Computed values

crystal; space group; case; theory; computed energy band gap [eV]; measured
Nb8AlCo3Mo4; Pm-3m; -; BEEF-vdW; 0.00; -
Ta2WVTe8; P3m1; +0.8% equibiaxial strain in (0001); DFT-HSE06; 0.00; -
Ba2LuBiO6; C2/m; -; DFT-HSE06; 3.52; -
NbS2 (niobium disulfide); R-3m; +2.4% biaxial strain in (0001), no Poisson relaxation; rev-vdW-DF2; 0.00; unstrained NbS2 (2H, P63/mmc): band gap 0 eV (a metal, no gap)
Sr8TiRuO12; R-3; -; DFT-HSE06; 2.08; -
CsPo; Pbam; +1% equibiaxial strain in (001); TASK; 1.52; -
Sr2TiO3F2; P4/nmm; -; DFT-r2SCAN; 2.72; band gap 3.36 eV (powder, 295 K, diffuse reflectance)
TiTaCr; Imma; -; DFT-r2SCAN; 0.00; -
C12H12O4; C2/m; pressurized to 3 GPa; DD-r2SCANH; 7.49; -
Ba2FeF6; I4/mmm; spins ferromagnetic; r2SCAN-L; 0.71; -
Ag2Cu2TiS4; I-42m; -; DFT-HSE06; 2.55; -
SrAs2Se3S; P1; P1 order with 41% unlike pairs; DFT (LDA); 0.94; -
Al4B3P7; Imm2; -; DFT-PBEsol; 0.58; -
Sc2NbAs3; I4/mmm; -; DFT-PBEsol; 0.00; -
C12H4P2Se2; P-1; at 6 GPa; optB88-vdW; 0.23; -
PtS; P63mc; -; DFT-HSE06; 0.00; PtS (P42/mmc): optical gap 0.8 eV (300 K, direct)